DFT results

Compound, Symmetry, System, observed, Functional, Remark, Result
MnPd2In, "Fm-3m, No. 225", -, "ordered moment 4.3 μB (for Mn, by neutron diffraction)", LDA, -, average DOS within approximately ±0.2 eV of the Fermi level 0.488 states/eV per atom; mean Fermi speed 6.634 10⁵ m/s; spin polarisation in the vicinity of the Fermi level -24.91 %; highest spin magnetic moment among all atomic sites 3.625 Bohr magnetons; E_MAE (easy axis > 0) 0.000 meV/atom; magnetocrystalline anisotropy energy density (positive for an easy axis) 0.000 MJ/m³
Pt4CuAl5, "P4/mmm, No. 123", -, -, rev-vdW-DF2, -, average DOS within approximately ±0.2 eV of the Fermi level 0.291 states/eV per atom
epsilon-tantalum(III) nitride, "P-62m, No. 189", +1.2% shear strain between [1-100] and [11-20], -, LDA, -, average DOS within approximately ±0.2 eV of the Fermi level 0.104 states/eV per atom
ScNi4Zn, "F-43m, No. 216", +1.5% biaxial strain in the (001) plane, -, SG4, -, average DOS within approximately ±0.2 eV of the Fermi level 0.666 states/eV per atom
SbGaSe2Te, "R3m, No. 160", -, -, r²SCAN+D3(BJ), "doubtful: the average over energy may be far from the value at the Fermi level itself, and can even change the other way", average DOS within approximately ±0.2 eV of the Fermi level 0.248 states/eV per atom
ZrNbSe4, P2/m, -, -, GFN1-xTB (tight binding), doubtful: it relaxed to a cell whose proportions differ from the given one's by over 8%, average DOS within approximately ±0.2 eV of the Fermi level 1.229 states/eV per atom
Mn5Pd, "Amm2, No. 38", on the lattice of Mn5Co, -, r2SCAN, -, average DOS within approximately ±0.2 eV of the Fermi level 1.098 states/eV per atom
La6GePb2, Amm2, -, -, vdW-DF3-opt2, -, average DOS within approximately ±0.2 eV of the Fermi level 0.972 states/eV per atom